| Formula | Space group | System | experimental value | Method | Remark | top zone-centre optical mode [cm-1] |
|---|---|---|---|---|---|---|
| Sn$_{2}$PtS$_{3}$Se$_{3}$ | #156 | 2 GPa | - | rVV10 | without LO-TO splitting | 308 |
| Ta$_{5}$W | #123 | - | - | PBEsol | without LO-TO splitting | 181 |
| BaAs | #12 | - | - | PBEsol | without LO-TO splitting | 235 |
| Ba$_{2}$Bi$_{2}$O$_{2}$S$_{3}$ | #12 | - | - | PBEsol | without LO-TO splitting | 542 |
| WAl | #123 | - | - | r2SCAN | without LO-TO splitting | 341 |
| gamma'-MoC | P63/mmc | at 8 GPa | - | HISS | without LO-TO splitting | 770 |
| ordered Ga$_{0.6}$Al$_{0.4}$P | #44 | - | - | PBEsol | without LO-TO splitting | 444 |
| MgRh$_{5}$ | #189 | - | - | PET-OMat-S (machine-learned potential) | without LO-TO splitting | 312 |
| Ca2Pd3Si | R-3m | - | - | HSE06 | without LO-TO splitting | 259 |
| Sb$_{2}$CrO$_{2}$Te$_{3}$ | #139 | cell parameters taken from Sb$_{2}$CrO$_{2}$Se$_{3}$ | - | PBEsol | without LO-TO splitting | 441 |
| YSc$_{2}$InN | #123 | +0.75% [110] uniaxial strain | - | r2SCAN | without LO-TO splitting | 473 |
| Pb2Zn4S5Se | R3m | on the lattice of Hg2Zn4S5Se | - | PET-MAD-S 1.6 (machine-learned potential) | without LO-TO splitting | 382 |
| Cu$_{2}$Al | #11 | - | - | PBEsol | without LO-TO splitting | 326 |
| CaCuGeH | P4/nmm | - | - | MACE-MPA-0 (machine-learned potential) | without LO-TO splitting | 834 |
| SbInF$_{6}$ | #148 | cell parameters taken from SbRhF$_{6}$ | - | PBEsol | without LO-TO splitting | 528 |
| Cs$_{2}$Ag$_{2}$TiS$_{4}$ | #21 | - | - | PET-MAD-S 1.6 (machine-learned potential) | without LO-TO splitting | 393 |
| CaIrSn | #129 | 1.5 GPa | - | r2SCAN | without LO-TO splitting | 215 |
| GaSiO$_{3}$ | #162 | under +0.75% shear between [0001] and [11$\bar{2}$0] | - | PBEsol | without LO-TO splitting | 798 |
| Al2GaB2P5 | Cm | +1.5% uniaxial strain along [010] | - | HSE06 | without LO-TO splitting | 709 |
| ordered Al$_{0.5}$Sc$_{0.5}$N | #12 | (100) biaxial strain, ε = +1.5% | - | PBEsol | without LO-TO splitting | 738 |
| ordered AgIn$_{0.5}$Ga$_{0.5}$Se$_{0.5}$Te$_{1.5}$ | #1 | 4 GPa | - | r2SCAN | doubtful: this method may have relaxed the cell to another structure than the given one; without LO-TO splitting | 238 |
| ScPd$_{4}$AlGa$_{2}$ | #123 | - | - | PBEsol | without LO-TO splitting | 270 |
| Li3YSc2S3Te3 | P31m | +1.6% biaxial strain in the (10-10) plane | - | PBEsol | without LO-TO splitting | 362 |
| Hf$_{3}$Cu | #123 | - | - | optPBE-vdW | without LO-TO splitting | 153 |
| chalcopyrite copper gallium disulfide | - | -3% [110] uniaxial strain | unstrained CuGaS2 (chalcopyrite, I-42d): highest zone-centre phonon 372 cm⁻¹ (Raman spectroscopy) | PET-OMat-S (machine-learned potential) | without LO-TO splitting | 350 |
| Sn$_{2}$PtS$_{4}$Se$_{2}$ | #156 | - | - | rVV10 | without LO-TO splitting | 315 |
| Sr$_{3}$Sc$_{2}$Li$_{2}$O$_{5}$Se$_{2}$ | #139 | - | - | PBEsol | without LO-TO splitting | 749 |
| ZrPd2O6 | P-31m | +1% uniaxial strain along [1-100], other dimensions held | - | r2SCAN | without LO-TO splitting | 716 |
| ordered AuHgScTe$_{0.5}$S$_{2.5}$ | #1 | - | - | PET-OMAD-S (machine-learned potential) | without LO-TO splitting | 356 |
| MgPb3Sn2Se6 | P3m1 | +1.8% shear strain between [11-20] and [1-100] | - | PET-OMAD-S (machine-learned potential) | without LO-TO splitting | 231 |
| ReCu4In | F-43m | - | - | HSE06 | without LO-TO splitting | 345 |
| Au$_{5}$Pd | #155 | - | - | SevenNet-l3i5 (machine-learned potential) | without LO-TO splitting | 122 |